Simulation summary

r2SCAN meta-GGA run on perovskite NaSbO3 in #62 finished: energy of formation = -1.7 eV per atom
r2SCAN meta-GGA run on TaNbOs6 in P-6m2 finished: shear modulus = 127 GPa, Young's modulus = 339 GPa
r2SCAN meta-GGA run on Co-Ru compound Co2Ru5 in #12 finished: energy of formation = 0.0 eV per atom
r2SCAN meta-GGA run on AlPO4 in #215 finished: electronic permittivity by r2SCAN = 2.96 [lab value: AlPO4 (P3221): electronic permittivity 2.32 (in the basal plane, optical value quoted from Weber's handbook)]
r2SCAN meta-GGA run on Ba5LaRu2Nb8O30 in P4/m finished: density = 5.95 g/cm³, energy above competing phases = 27 meV/atom, cohesive energy = 6.47 eV/atom, states at Fermi level = 0.07 per eV per atom
r2SCAN meta-GGA run on strontium molybdenum oxide (SrMo2O6) in #60 (remark: the magnetic order is undecided) finished: largest atomic moment = 0.45 μB, magnetisation = 0.20 T, lead of parallel spins over the best other order = 0.0 meV per magnetic atom
r2SCAN+rVV10 run on scandium titanium antimonide (ScTi3Sb4) in #194 (remark: the magnetic order is undecided) finished: net moment = 0.0 μB per atom
r2SCAN+U+rVV10 run on manganese tin vanadium oxide (MnSnVO6) in #60 (remark: the magnetic order is undecided) finished: largest atomic moment = 3.95 μB, magnetisation = 0.49 T, size of the spin polarisation at Fermi level = 100 %, lead of parallel spins over the best other order = 1 meV per magnetic atom
r2SCAN+U run on hafnium vanadium oxide (HfV4O6) in #5 finished: density = 6.59 g/cm³, energy above competing phases = 42 meV/atom
r2SCAN meta-GGA run on strontium scandium oxide (Sr4ScO5) in #164 finished: volume = 18 Å³ per atom
r2SCAN meta-GGA run on Heusler Co2MnGe finished: net moment = 1.3 μB per atom [lab value: net moment 1.25 μB/atom (at 5 K, by SQUID magnetometry, on a polycrystal)]
r2SCAN meta-GGA run on Sr4Y2(Se2)(P2Se6)Se4 in P-1 finished: volume = 30 Å³ per atom